{"formula": "Be₆Ni₇Ge₂", "sg": "No. 227", "xc": "PBE", "volume [Å3/atom]": 10.1}
{"formula": "Ba2Sn3", "sg": "Immm", "case": "+0.8% biaxial strain in the (010) plane", "xc": "PET-OMat-S (machine-learned potential)", "volume [Å3/atom]": 37.3}
{"formula": "orthorhombic iron tetraboride", "xc": "revTPSS", "volume [Å3/atom]": 7.0, "experiment": "volume 7.28 Å³/atom (diffraction)"}
{"formula": "RuCu₉Al₂", "sg": "No. 164", "case": "at 2.5 GPa", "xc": "SevenNet-0 (machine-learned potential)", "volume [Å3/atom]": 12.3}
{"formula": "HfSnS₄", "sg": "No. 156", "xc": "r2SCAN+D3(BJ)", "volume [Å3/atom]": 22.7}
{"formula": "stannite Cu₂ZnGeTe₄", "case": "+3% uniaxial strain along [001]", "xc": "PBEsol", "volume [Å3/atom]": 26.8}
{"formula": "Na₂ZnGeO₄", "sg": "No. 20", "xc": "PBE+D3", "volume [Å3/atom]": 13.7, "experiment": "Na2ZnGeO4 (Pc): volume 13.26 Å³/atom (diffraction)"}
{"formula": "cubic perovskite rubidium zinc fluoride", "xc": "PBEsol", "volume [Å3/atom]": 13.8, "experiment": "RbZnF3 (P63/mmc): volume 14.50 Å³/atom (diffraction)"}
{"formula": "PZT 50/50", "sg": "No. 25", "case": "+1% biaxial strain in the (010) plane", "xc": "LDA", "volume [Å3/atom]": 13.3}
{"formula": "ordered Zr₀.₅Ti₀.₅S₂", "sg": "No. 115", "xc": "r²SCAN", "volume [Å3/atom]": 19.6}
{"formula": "YFeNi₄N₈", "sg": "No. 216", "xc": "PBE", "volume [Å3/atom]": 10.1}
{"formula": "ScYO₃", "sg": "No. 161", "xc": "PW91", "volume [Å3/atom]": 13.0}
{"formula": "Ga₅AlN₆", "sg": "No. 8", "case": "+0.8% biaxial strain in the (001) plane", "xc": "PBEsol", "volume [Å3/atom]": 11.3}
{"formula": "Ti3PtSi4", "sg": "P21/m", "xc": "PET-MAD-S 1.6 (machine-learned potential)", "volume [Å3/atom]": 14.8}
{"formula": "K₃TaSb₂O₉", "sg": "No. 164", "xc": "LDA", "volume [Å3/atom]": 12.2}
{"formula": "Ge3C", "sg": "P-4m2", "xc": "revPBE", "volume [Å3/atom]": 18.3}
{"formula": "La₂PbGeO₆", "sg": "No. 123", "xc": "WC", "volume [Å3/atom]": 14.5}
{"formula": "PtCuGe₂", "sg": "No. 58", "xc": "PBE", "volume [Å3/atom]": 16.9}
{"formula": "In₅GaSb₆", "sg": "No. 6", "case": "-1.2% uniaxial strain along [010]", "xc": "PET-OMAD-S (machine-learned potential)", "volume [Å3/atom]": 33.4}
{"formula": "AlIn₃SbAs₃", "sg": "No. 160", "xc": "MACE-MPA-0 (machine-learned potential)", "volume [Å3/atom]": 29.5}
{"formula": "ordered Zr₀.₅Ti₀.₅O₂", "sg": "No. 115", "case": "at 20 GPa", "xc": "PBEsol", "volume [Å3/atom]": 9.5}
{"formula": "Zr₃AlN", "sg": "No. 63", "case": "-1% biaxial strain in the (001) plane", "xc": "SevenNet-0 (machine-learned potential)", "volume [Å3/atom]": 17.5}
{"formula": "ordered FeSe₀.₅Te₀.₅", "sg": "No. 129", "case": "+2% uniaxial strain along [110]", "xc": "PBE+D3(BJ)", "volume [Å3/atom]": 19.0}
{"formula": "In₃GaSb₂Bi₂", "sg": "No. 8", "xc": "PET-OMat-S (machine-learned potential)", "volume [Å3/atom]": 36.7}
{"formula": "Ir2Au2Ga3Al3", "sg": "Pm", "case": "-0.8% uniaxial strain along [001]", "xc": "LDA", "volume [Å3/atom]": 16.0}
{"formula": "3R-tungsten disulfide", "sg": "No. 160", "xc": "GFN1-xTB (tight binding)", "remark": "doubtful: it relaxed to a cell whose proportions differ from the given one's by over 8%", "volume [Å3/atom]": 16.9, "experiment": "volume 17.74 Å³/atom (diffraction)"}
{"formula": "Al2PCl", "sg": "R-3m", "xc": "PET-OMat-S (machine-learned potential)", "volume [Å3/atom]": 19.8}
{"formula": "GeCO₄", "sg": "No. 3", "xc": "PBEsol", "volume [Å3/atom]": 10.1}
{"formula": "VHfCN", "sg": "No. 123", "case": "+2% biaxial strain in the (001) plane", "xc": "MACE-MPA-0 (machine-learned potential)", "volume [Å3/atom]": 11.1}
{"formula": "Cd3SeTe2", "sg": "Imm2", "case": "at 2 GPa", "xc": "Stillinger-Weber (force field)", "volume [Å3/atom]": 30.5}
{"formula": "ordered Al₀.₂₅Ga₀.₇₅Sb", "sg": "No. 215", "case": "-1.2% uniaxial strain along [111]", "xc": "PBE", "volume [Å3/atom]": 29.9}
{"formula": "In", "sg": "I-43d", "case": "-1% biaxial strain in the (001) plane", "xc": "r²SCAN", "volume [Å3/atom]": 26.3, "experiment": "unstrained In (I4/mmm): volume 26.14 Å³/atom (diffraction)"}